Simulation summary

* Mg5Ir6Al (Immm): DFT-PBEsol electronic DOS in a window of about ±0.4 eV centered on the Fermi energy 0.706 states/eV per atom, Voigt–Reuss–Hill shear modulus 79.25 GPa, Young's modulus (Voigt–Reuss–Hill average) 205.2 GPa, Hill-averaged Poisson ratio 0.295, longitudinal wave velocity of the polycrystalline aggregate 4.666 km s⁻¹, aggregate shear-wave velocity VS 2.517 km s⁻¹
* GeSe2 (I-42d), (001) plane strained biaxially by +2.4%, remaining dimensions unchanged: rVV10 (remark: doubtful: it relaxed to a cell whose proportions differ from the given one's by over 8%) electron band mass 0.20 m₀
* AlInCu2O4 (P2/m), under biaxial strain of +0.5% in the (100) plane: r2SCAN+D4 electron band mass 0.57 m₀
* triclinic CuWO4 (P-1): DFT-PBEsol mean atomic volume 11 Å³/atom; vs experimental value: volume 11.10 Å³/atom (diffraction)
* GaIn5N5As (Cm), under biaxial strain of +1% in the (001) plane: DFT (LDA) electronic DOS in a window of about ±0.4 eV centered on the Fermi energy 0.069 states/eV per atom
* Ir2Co2PtAl5 (C2/m): DFT-PBEsol electronic DOS in a window of about ±0.2 eV centered on the Fermi energy 0.316 states/eV per atom
* NiNb2Sb (P21/m), same cell size and shape as Nb2NiAs: SG4 electronic DOS in a window of about ±0.2 eV centered on the Fermi energy 0.613 states/eV per atom
* Sr3Ga2Se6 (I4/mmm): TM mean atomic volume 27 Å³/atom
* IrMoTaMn (P42/mmc): DFT-r2SCAN (remark: doubtful) mean atomic volume 15 Å³/atom
* NbTa2TiS8 (P2/m), +1.8% shear deformation between [100] and [001]: HSE06+D3(BJ) calculated band gap Eg 0.0 eV
* InAu3Mg4 (R-3m): DFT-PBEsol bulk modulus 78 GPa
* W3TiS6Se2 (R-3m): DFT-PBEsol electronic DOS in a window of about ±0.4 eV centered on the Fermi energy 0.504 states/eV per atom